DFT results

DFT (r2SCAN) gives VWTaO₆ [P4₂nm] (remark: not the ground state) a mean atomic volume of 11.2 Å³ per atom.
MACE-MPA-0 (machine-learned potential) predicts that quaternary Heusler MnCoNiSn (-1% biaxial strain in the (001) plane) has a total energy per atom referenced to zero strain of 0.798 meV/atom and a ⟨σ∥⟩ (tension positive) of -0.894 GPa.
PET-MAD-S 1.6+D3(BJ) (machine-learned potential) gives K3YV2O8 [P-3m1] a mean atomic volume of 16.0 Å³ per atom. In experiments on K3YV2O8 (P-3m1), the volume is 16.37 Å³/atom (293 K, diffraction).
AM05 gives GaIn₃PAs₃ [Pmm2] a mean atomic volume of 26.2 Å³ per atom.
SCAN+rVV10 gives MgYAu₂ [Fm3̄m] a mean atomic volume of 19.8 Å³ per atom.
optB88-vdW predicts that HfTeH₂ [R3̄m] has a min. optical phonon freq. at Γ (imag. as negative) of 36.69 cm^-1.
PET-MAD-S 1.6 (machine-learned potential) gives In2AlGaTe3Se [Cm] a ΔHf of -0.48 eV atom⁻¹.
r²SCAN+SOC predicts that CaWS₄ [I4₁/a] has a theoretical energy band gap of 1.15 eV.
r²SCAN+SOC predicts that AuSiAs [R3m] (-3% uniaxial strain along [11-20]) has a theoretical direct band gap of 1.189 eV.
DFT (PBEsol) gives Ba₄Zn₂SbAsBi₂ [Cm] a bulk elastic modulus of 28 GPa.
hybrid DFT (HSE06) gives zinc-blende AlP (+3% biaxial strain in the (111) plane) a theoretical direct band gap of 3.444 eV. Experimentally, unstrained AlP (cubic, F-43m) has a smallest direct gap of 3.6 eV (4.2 K, at Γ point).
N12 predicts that MgRh₅ [P6̄2m] has a DOS within ~0.2 eV of EF of 1.292 states/eV per atom.